* silver cadmium gallium sulfide AgCd₂GaS₄ (I4̄2m, tetragonal): the study of doping limits (r2SCAN, against HSE06's band edges) n-type dopability limit below the conduction-band minimum (CBM) 0.206 eV, lowest Fermi level attainable by p-type doping, referenced to the VBM 0.61 eV
* zeta-Fe2N-type W₂C, C self-interstitial: r2SCAN binding energy of a single interstitial C atom -1.72 eV, ΔV on adding one C atom 4.8 Å3, net cell magnetic moment change ΔM for one added C atom 0.00 Bohr magnetons
* intermetallic Cu₄Au₃Al (Immm, orthorhombic): r2SCAN magnetic moment per atom 0.00 μB/atom
* intermetallic ScTi₂Pb (Cmcm, orthorhombic): PBEsol bulk modulus 91 GPa
* tantalum niobium carbide Ta₂NbC₃ (P3̄m1, trigonal): r2SCAN rigidity modulus 226 GPa, Young's modulus 551 GPa
* silver indium fluoride Ag₂InF₆ (P4₂/mnm, tetragonal): HSE06 maximum magnetic moment on an individual atom 0.35 Bohr magnetons, magnetization 0.08 T, energy of the lowest non-ferromagnetic order relative to the ferromagnetic state 14 meV per magnetic atom
* dolerophanite (Cu₂O(SO₄)): r2SCAN maximum magnetic moment on an individual atom 0.65 Bohr magnetons, magnetization 0.00 T, energy of the lowest non-ferromagnetic order relative to the ferromagnetic state -12 meV per magnetic atom; vs lab value: ordered moment 0.86 μB (monoclinic dolerophanite, for Cu, 1.5 K, neutron powder diffraction); CuS0.5O2.5 (alloy, C2/m): saturation moment per atom 0.0575 μB (along b, 1.5 K, neutron diffraction)
* MnAl6 (Cmcm), face: (1 1 0): r2SCAN, with faces that a learned potential relaxed and DFT didn't nanoparticle formation energy ΔE_f at a size of 5 nm, using slab models relaxed only with a machine-learned interatomic potential 0.058 eV per atom
* CdAlAsS (R3m, rhombohedral): r2SCAN optical dielectric constant calculated with r2SCAN 6.84
* Hg2CdTe2Se (Cmc21), interstitial K: the study of a defect (r2SCAN+rVV10, against HSE06's band edges) ΔE_f of the defect at midgap under optimal growth conditions for its formation 0.45 eV, energy to form the interstitial from its elemental reservoir at a mid-gap Fermi level -1.53 eV
* CdIn₄Sb₄S (Cm, monoclinic): r2SCAN+rVV10 rigidity modulus 21 GPa, Young's modulus 55 GPa
* pyrochlore-type La₂Zr₂O₇: HSE06 calculated band gap 5.60 eV
* scandium zirconium nitride Sc₅ZrN₆ (C2/m, monoclinic): r2SCAN E_surf for the lowest-energy termination of the most easily formed face in the N-rich limit 1.43 J m-2, WF of the most easily formed facet in its most stable termination at the nitrogen-rich chemical potential limit 2.42 eV
* BaMn(CO3)F2 (P63/m): r2SCAN+U maximum magnetic moment on an individual atom 4.15 Bohr magnetons, magnetization 0.00 T, energy of the lowest non-ferromagnetic order relative to the ferromagnetic state -8 meV per magnetic atom
* As2Te2Se (R-3m), interstitial Fe: r2SCAN+rVV10, against HSE06's band edges (remark: relaxed again to a volume 8% larger than its try's) donor ionization energy ΔE_D from the conduction band edge 0.13 eV, acceptor level above the VBM 0.69 eV, deepest defect energy level (above the VBM or below the CBM, whichever is closer) 0.25 eV
* sodium magnesium tin telluride Na₂MgSnTe₄ (C2, monoclinic): HSE06 calculated band gap 1.74 eV
* tantalum vanadium oxide TaVO₅ (Pnma, orthorhombic): r2SCAN surface oxygen vacancy formation energy 3.61 eV
* chalcopyrite AgGaTe₂, substitutional Zn on the Ga site: a hydrogen-like model (on r2SCAN+rVV10's band mass) (remark: a hydrogen-like estimate) deepest defect energy level (above the VBM or below the CBM, whichever is closer) 0.03 eV, acceptor level above the VBM 0.03 eV
* B₆P (R3̄m, rhombohedral): HSE06 calculated band gap 3.27 eV; vs lab value: band gap 3.3 eV (300 K, indirect)
* Al31Si16SbTe16 (P2): HSEsol ΔH_f -0.17 eV per atom
* strontium cerium copper germanide SrCe₂Cu₄Ge₄ (Immm, orthorhombic): r2SCAN+rVV10 (remark: the magnetic order is undecided) magnetic moment per atom 0.00 μB/atom
* intermetallic Ti₃Pt₇ (C2/m, monoclinic), Be interstitial: r2SCAN binding energy of a single interstitial Be atom -1.26 eV, ΔV on adding one Be atom 11.7 Å3, net cell magnetic moment change ΔM for one added Be atom 4.31 Bohr magnetons
* Cu₄CdZnSi₂S₈ (P4̄2m, tetragonal): a search for surface states (r2SCAN) calculated extension of empty surface states into the gap from the conduction band edge 0.00 eV, calculated band gap narrowing due to occupied surface states 0.00 eV, calculated energy range of the band gap covered by surface states 0.00 eV
* intermetallic PdCd (P4/mmm, tetragonal), (110) surface: r2SCAN surface energy 1.17 J m-2
* V6GaSn (Pm-3), (201) surface: r2SCAN surface energy 2.13 J m-2
* aluminum titanium tungsten oxide Al₁₅TiW₈O₄₈ (P312, trigonal): HSE06 volume per atom 9.3 Å^3/atom
* intermetallic SrGa₄ (I4/mmm, tetragonal): r2SCAN ΔH_f -0.48 eV per atom
* calcium niobium fluoride CaNbF₆ (R3̄m, rhombohedral): HSE06 (remark: the magnetic order is undecided) maximum magnetic moment on an individual atom 0.50 Bohr magnetons, magnetization 0.08 T, energy of the lowest non-ferromagnetic order relative to the ferromagnetic state 0.0 meV per magnetic atom
* praseodymium scandium indium sulfide PrSc₁₅In₁₆S₄₈ (P1, triclinic): HSE06+D3 density ρ 3.85 g/cm^3, energy above the lowest-energy combination of other phases 60 meV atom⁻¹
* intermetallic BaInBi (Pnma, orthorhombic): r2SCAN+rVV10 density ρ 7.10 g/cm^3, energy above the lowest-energy combination of other phases 96 meV atom⁻¹, cohesive energy E_c 3.19 eV per atom, total density of states (TDOS) at E_F 0.22 per eV per atom
* Hf2ZrC2 (C2/m), (10-1) surface: the study of adsorption in HSE06+D4 (starting from r2SCAN's structures) ΔE_ads(CO) at the HSE06-D4 level -4.247 eV
* Sc₂SbTe (P6₃/mmc, hexagonal), (101̄0) surface: RPBE CO adsorption energy using the revised PBE functional of Hammer, Hansen and Nørskov -0.72 eV